Computed values

Task: estimate the PBE+U result for CoCr2Na3O6 (C2/m, monoclinic).
Answer: atomic volume 10.4 Å³ per atom

Q: What does PET-OMat-S (machine-learned potential) give for Nb4C3N (Pmm2, orthorhombic)?
A: The atomic volume is 11.6 Å³ per atom.

Q: What does DFT-r2SCAN give for ordered Mg0.5Zn0.5O (Cm, monoclinic)?
A: The atomic volume is 11.8 Å³ per atom.

Task: estimate the MACE-MPA-0 (machine-learned potential) result for SrSc2PbO6 (P4/mmm) (at 6 GPa).
Answer: atomic volume 13.5 Å³ per atom

Q: What does SevenNet-0 (machine-learned potential) give for Si3C (P3m1, trigonal) ((0001)-plane biaxial strain: +2.4%) (remark: doubtful: it relaxed to a cell whose proportions differ from the given one's by over 8%)?
A: The atomic volume is 14.6 Å³ per atom.

Q: What does MACE-MPA-0 (machine-learned potential) give for KHP2O6 (R32, rhombohedral)?
A: The atomic volume is 8.3 Å³ per atom.

Task: estimate the DFT-PBEsol result for simple cubic bismuth (Pm-3m, cubic).
Answer: atomic volume 33.5 Å³ per atom
Experiment gives Bi (R-3m) a volume of 35.39 Å³/atom (diffraction).

Task: estimate the SevenNet-l3i5 (machine-learned potential) result for Al3Zr10Sb3 (P-62m, hexagonal) ((0001)-plane biaxial strain: -2.4%).
Answer: atomic volume 21.4 Å³ per atom

Q: What does MACE-MPA-0 (machine-learned potential) give for ordered Ge0.9375Si0.0625 (Pm, monoclinic) (uniaxial [010] strain of -3%)?
A: The atomic volume is 22.9 Å³ per atom.

Task: estimate the PET-OMat-S+D3(BJ) (machine-learned potential) result for ordered Mg0.25Zn0.75O (P3m1, trigonal).
Answer: atomic volume 12.1 Å³ per atom

Q: What does PW91 give for C54 TiSi2 (Fddd)?
A: The atomic volume is 14.3 Å³ per atom.
As measured, TiSi2 (Fddd) has a volume of 14.14 Å³/atom (diffraction).

Task: estimate the PET-OMat-S (machine-learned potential) result for Al10CoTa (R-3, rhombohedral).
Answer: atomic volume 15.5 Å³ per atom

Task: estimate the DFT-PBE result for Ba2TiSnO6 (P4/mmm) (-3% biaxial strain in the (001) plane).
Answer: atomic volume 13.4 Å³ per atom

Q: What does PET-OMat-S (machine-learned potential) give for CuAu-ordered In0.5Ga0.5P (P-4m2, tetragonal) (uniaxial [110] strain of -0.75%)?
A: The atomic volume is 23.5 Å³ per atom.

Q: What does PET-OMAD-S (machine-learned potential) give for ZnSiPAs (P3m1, trigonal)?
A: The atomic volume is 20.3 Å³ per atom.

Task: estimate the MACE-MPA-0 (machine-learned potential) result for ordered In0.5Ga0.5N (R-3m, rhombohedral) (P = 16 GPa).
Answer: atomic volume 10.5 Å³ per atom

Task: estimate the DFT-PBEsol result for Ga5AlP4As2 (P3m1) (+0.8% uniaxial strain along [11-20]).
Answer: atomic volume 21.7 Å³ per atom

Task: estimate the SevenNet-l3i5 (machine-learned potential) result for Mg14SiAs (Amm2, orthorhombic).
Answer: atomic volume 21.9 Å³ per atom

Task: estimate the PBE+D4 result for rock-salt LiBr (Fm-3m) (at 6 GPa).
Answer: atomic volume 17.2 Å³ per atom
Experiment gives LiBr (Fm-3m) at ambient pressure a volume of 20.81 Å³/atom (diffraction).

Q: What does EAM (force field) give for hcp Ni (P63/mmc)?
A: The atomic volume is 10.9 Å³ per atom.
In the lab, Ni (Fm-3m) shows a volume of 10.94 Å³/atom (diffraction).

Task: estimate the PET-MAD-S 1.6 (machine-learned potential) result for Al3Ga2In3P8 (Cm, monoclinic) ((001)-plane biaxial strain: -1.5%).
Answer: atomic volume 21.8 Å³ per atom

Task: estimate the DFT-PBE result for vanadium mononitride (P63/mmc, hexagonal) ((0001)-plane biaxial strain: -1%).
Answer: atomic volume 8.4 Å³ per atom
Measurements on unstrained VN (Fm-3m) find a volume of 8.79 Å³/atom (diffraction).

Task: estimate the DFT-PBEsol result for SnTiPb2O6 (P4/mmm, tetragonal) (P = 8 GPa).
Answer: atomic volume 12.3 Å³ per atom

Task: estimate the PET-OMat-S (machine-learned potential) result for ordered AlP0.5As0.5 (R3m, rhombohedral).
Answer: atomic volume 22.2 Å³ per atom